DFT results

compound & symmetry & case & method & result & observed \\
\hline
Ga3AlO6 & Cm & -2.4% biaxial strain in the (100) plane & DFT-PBE & lattice constant a 12.68 Å; lattice constant b 2.983 Å; lattice constant c 5.687 Å; density 5.251 g/cm³; mean distance to the nearest neighbour 1.840 Å; shortest distance from Ga to its first shell of neighbours 1.832 Å & - \\
ClO$_4$Tl & F$\bar{4}$3m & - & DFT-PBE & lattice constant a 7.784 Å; density 4.279 g/cm³; mean distance to the nearest neighbour 1.768 Å; shortest distance from O to its first shell of neighbours 1.468 Å; longest distance from O to its first shell of neighbours 1.468 Å & a = 7.7 Å (cubic KClO4 type, form stable above 266 C); ClO4Tl (Pnma): density = 4.89 g/cm³ (288 to 298 K) \\
Cr$_4$Sb$_2$Tm & P4$_2$nm & - & DFT-PBE & lattice constant a 7.513 Å; lattice constant c 4.337 Å & - \\
LaIrIn5 & P4/mmm & - & DFT-PBEsol & lattice constant a 4.680 Å; lattice constant c 7.533 Å; density 9.111 g/cm³; mean distance to the nearest neighbour 2.910 Å; shortest distance from La to its first shell of neighbours 3.283 Å; longest distance from La to its first shell of neighbours 3.309 Å & a = 4.69 Å (single crystal, single-crystal X-ray diffraction) \\
beta-Ag$_3$O$_4$V & - & - & DFT-r2SCAN & lattice constant a 4.972 Å; lattice constant c 9.817 Å; density 6.002 g/cm³; mean distance to the nearest neighbour 1.946 Å & - \\
HfMoN$_2$ & P$\bar{3}$m1 & under biaxial strain of -1.5% in the (0001) plane & DFT-PBE & lattice constant a 2.917 Å; lattice constant c 5.843 Å; density 11.66 g/cm³; mean distance to the nearest neighbour 2.214 Å; shortest distance from N to its first shell of neighbours 2.199 Å; longest distance from N to its first shell of neighbours 2.260 Å & - \\
C$_2$NbSc & P4/mmm & - & DFT-PBEsol & lattice constant a 3.192 Å; lattice constant c 4.464 Å; density 5.909 g/cm³; mean distance to the nearest neighbour 2.232 Å & - \\
GaTh & Pnma & uniaxial [001] strain of -0.75% & DFT-r2SCAN & lattice constant a 16.47 Å; lattice constant b 4.133 Å; lattice constant c 6.026 Å; density 9.772 g/cm³; mean distance to the nearest neighbour 2.875 Å; shortest distance from Th to its first shell of neighbours 3.122 Å & GaTh (Pnma): a = 16.346, b = 4.136, c = 6.053 Å (diffraction, on the paper's own axes) \\
La$_2$S$_2$Te & I4/mmm & pressure: 2 GPa & DFT-PBEsol & lattice constant a 4.472 Å; lattice constant c 13.84 Å; density 5.633 g/cm³; mean distance to the nearest neighbour 2.920 Å; shortest distance from S to its first shell of neighbours 2.729 Å; longest distance from S to its first shell of neighbours 2.729 Å & - \\
GdCo2Si2 & I4/mmm & +1.2% uniaxial strain along [001] & DFT-PBE & lattice constant a 3.882 Å; lattice constant c 9.927 Å; density 7.354 g/cm³; mean distance to the nearest neighbour 2.430 Å; shortest distance from Gd to its first shell of neighbours 3.031 Å; longest distance from Gd to its first shell of neighbours 3.151 Å & unstrained GdCo2Si2 (tetragonal ThCr2Si2 type, I4/mmm): a = 3.911, c = 9.803 Å (powder X-ray diffraction) \\
ordered Ta$_{0.5}$Nb$_{0.5}$N & P$\bar{6}$m2 & P$\bar{6}$m2 site ordering, fraction of unlike pairs = 25% & DFT-PBEsol & lattice constant a 2.930 Å; lattice constant c 5.731 Å; density 11.77 g/cm³; mean distance to the nearest neighbour 2.215 Å & - \\
Se$_8$SnTi$_3$ & - & freestanding sheet & DFT-PBEsol & lattice constant a 7.181 Å; mean distance to the nearest neighbour 2.563 Å; height between the outermost atoms 3.118 Å & - \\
Heusler GeMnPd$_2$ & Fm$\bar{3}$m & - & DFT-PBEsol & lattice constant a 6.121 Å; density 9.858 g/cm³; mean distance to the nearest neighbour 2.651 Å; shortest distance from Pd to its first shell of neighbours 2.651 Å; longest distance from Pd to its first shell of neighbours 2.651 Å & a = 6.182 Å (L2_1, partially disordered) \\
inverse perovskite InNSc$_3$ & - & - & DFT-PBEsol & lattice constant a 4.420 Å; density 5.072 g/cm³; mean distance to the nearest neighbour 2.393 Å & a = 4.448 Å (diffraction) \\
Zn2GaSi & Fm-3m & - & DFT-PBE & lattice constant a 6.450 Å; density 5.657 g/cm³; mean distance to the nearest neighbour 2.793 Å; shortest distance from Zn to its first shell of neighbours 2.793 Å; longest distance from Zn to its first shell of neighbours 2.793 Å & - \\
Co$_3$NiSi$_4$ & R3 & - & DFT-PBE & lattice constant a 6.277 Å; lattice constant c 7.727 Å; density 6.572 g/cm³; mean distance to the nearest neighbour 2.325 Å; shortest distance from Ni to its first shell of neighbours 2.350 Å; longest distance from Ni to its first shell of neighbours 2.735 Å & - \\
CsBaFeO3 & Cmce & - & PBE+U & lattice constant a 6.031 Å; lattice constant b 12.09 Å; lattice constant c 13.14 Å & - \\
Pt$_{10}$Sn$_3$Zn$_3$ & Amm2 & - & DFT-PBEsol & lattice constant a 8.074 Å; lattice constant b 7.683 Å; lattice constant c 8.081 Å; density 16.58 g/cm³; mean distance to the nearest neighbour 2.681 Å; shortest distance from Zn to its first shell of neighbours 2.635 Å & - \\
ordered MoSe$_{1.5}$Te$_{0.5}$ & P3m1 & under biaxial strain of +1.6% in the (0001) plane & PBE+D3(BJ) & lattice constant a 3.385 Å; lattice constant c 12.88 Å; density 7.232 g/cm³; mean distance to the nearest neighbour 2.573 Å; shortest distance from Mo to its first shell of neighbours 2.539 Å; longest distance from Mo to its first shell of neighbours 2.710 Å & - \\
Ga$_5$In$_3$Se$_5$Te$_3$ & P3m1 & - & PBE+D3(BJ) & lattice constant a 3.979 Å; lattice constant c 32.92 Å; density 5.410 g/cm³; mean distance to the nearest neighbour 2.590 Å; shortest distance from Se to its first shell of neighbours 2.538 Å; longest distance from Se to its first shell of neighbours 2.652 Å & - \\
Ge$_2$Te$_5$Y$_2$ & P$\bar{3}$m1 & under biaxial strain of +0.75% in the (0001) plane & rVV10 & lattice constant a 4.397 Å; lattice constant c 17.46 Å; density 5.458 g/cm³; mean distance to the nearest neighbour 3.039 Å; shortest distance from Y to its first shell of neighbours 3.000 Å; longest distance from Y to its first shell of neighbours 3.258 Å & - \\
BInP$_2$ & R3m & pressure: 6 GPa & DFT-PBEsol & lattice constant a 3.499 Å; lattice constant c 18.79 Å; density 4.690 g/cm³; mean distance to the nearest neighbour 2.084 Å; shortest distance from B to its first shell of neighbours 1.914 Å; longest distance from B to its first shell of neighbours 2.098 Å & - \\
Ti2SiGe & C2/m & -1.2% biaxial strain in the (001) plane & DFT-PBE & lattice constant a 4.385 Å; lattice constant b 3.634 Å; lattice constant c 7.673 Å; density 5.354 g/cm³; mean distance to the nearest neighbour 2.616 Å; shortest distance from Ti to its first shell of neighbours 2.589 Å & - \\
Ni2AuSn & Cmcm & -2.4% biaxial strain in the (001) plane & DFT-PBEsol & lattice constant a 5.920 Å; lattice constant b 8.570 Å; lattice constant c 4.389 Å; density 12.92 g/cm³; mean distance to the nearest neighbour 2.573 Å; shortest distance from Ni to its first shell of neighbours 2.564 Å & - \\
BiNbO$_8$Sr$_4$ & C2/m & - & DFT-PBE & lattice constant a 13.51 Å; lattice constant b 4.345 Å; lattice constant c 8.449 Å; density 5.532 g/cm³; mean distance to the nearest neighbour 2.190 Å; β of the conventional cell 109.1 ° & - \\
Sr3FeWO7 & I4mm & - & DFT-PBE & lattice constant a 3.929 Å; lattice constant c 21.66 Å; density 6.104 g/cm³; mean distance to the nearest neighbour 2.108 Å & - \\
beta-Si$_2$W & - & under biaxial strain of +1.6% in the (0001) plane & DFT-PBE & lattice constant a 4.689 Å; lattice constant c 6.574 Å; density 9.552 g/cm³; mean distance to the nearest neighbour 2.569 Å; shortest distance from W to its first shell of neighbours 2.583 Å; longest distance from W to its first shell of neighbours 2.733 Å & unstrained Si2W (CrSi2 type (C40), P6222): density = 10.12 g/cm³ (X-ray density); unstrained Si2W (CrSi2 type, hexagonal, P6222): a = 4.614, c = 6.414 Å (300 K) \\
Se$_4$SnZr & - & freestanding sheet, uniaxially strained by +1% along a shortest lattice vector & DFT-PBEsol & lattice constant a 3.749 Å; lattice constant b 6.639 Å; mean distance to the nearest neighbour 2.686 Å; height between the outermost atoms 3.185 Å; shortest distance from Zr to its first shell of neighbours 2.677 Å; longest distance from Zr to its first shell of neighbours 2.709 Å & - \\
2H-S$_2$W & - & pressure: 0.5 GPa & rev-vdW-DF2 & lattice constant a 3.166 Å; lattice constant c 12.29 Å; density 7.717 g/cm³; mean distance to the nearest neighbour 2.415 Å & S2W (P63/mmc) at ambient pressure: density = 7.51 g/cm³; S2W (tungstenite, P63/mmc) at ambient pressure: a = 3.154, c = 12.362 Å \\
GeO$_6$Si$_2$ & C2 & under biaxial strain of -0.8% in the (010) plane & DFT-PBE & lattice constant a 8.735 Å; lattice constant b 5.014 Å; lattice constant c 5.528 Å; density 3.084 g/cm³; mean distance to the nearest neighbour 1.644 Å; shortest distance from O to its first shell of neighbours 1.627 Å & - \\
Ta5Ti2Ru7 & P4/mmm & - & DFT-PBEsol & lattice constant a 3.044 Å; lattice constant c 22.82 Å; density 13.41 g/cm³; mean distance to the nearest neighbour 2.674 Å; shortest distance from Ta to its first shell of neighbours 2.664 Å; longest distance from Ta to its first shell of neighbours 3.378 Å & - \\
ordered ScGa$_{0.5}$Al$_{0.5}$ & Cmmm & under biaxial strain of +0.8% in the (100) plane & DFT-PBE & lattice constant a 6.227 Å; lattice constant b 7.828 Å; lattice constant c 3.170 Å; density 4.011 g/cm³; mean distance to the nearest neighbour 2.961 Å; shortest distance from Ga to its first shell of neighbours 2.961 Å & - \\